First-principles data

Crystal	Symmetry	Case	lab value	Theory	Result
In2Al2Se3Te	Pm	-	-	MACE-MPA-0+D3(BJ) (machine-learned potential)	bulk modulus 20 GPa
In3AlAs4	R3m	neutral As vacancy (site 6 of 8), 48-atom cell	-	DFT-r2SCAN	calculated widest gap near the Fermi level 0.275 eV; calculated gap between filled and empty levels 0.000 eV
CuAg3Nb4O12	P1	-	-	DFT-PBEsol	formation energy -1.9 eV/atom
Sn4Ni2Co (110) surface	C2/m	7.6 Å thick film	-	DFT-r2SCAN	density of states within about 0.2 eV of the Fermi level 0.718 states/eV per atom
manganese aluminum (MnAl)	Pm-3m	(110) face, 6.2 Å thick film	-	DFT-HSE06	magnetic moment 1.9 μB/atom
AlAu3Y4	Pmm2	Zn_Au (site 1 of 3), on 1 of 12 sublattice sites	-	vdW-DF-C09	density of states within about 0.4 eV of the Fermi level 0.888 states/eV per atom
chalcopyrite CuAlS2	I-42d	V substituting for Al, 1 in 8	undoped CuAlS2 (I-42d): band gap = 3.5 eV (optical absorption and thermoreflectance)	DFT-HSE06	calculated widest gap near the Fermi level 2.285 eV; calculated gap between filled and empty levels 2.285 eV; net spin moment of the cell 2 μB; largest spin moment on one atom 1.820 μB
Al2Ga3P3Sb2	Cm	v_P (q = 0) (site 1 of 2), 30-atom supercell, elemental reference states	-	DFT-r2SCAN	formation energy 3.8 eV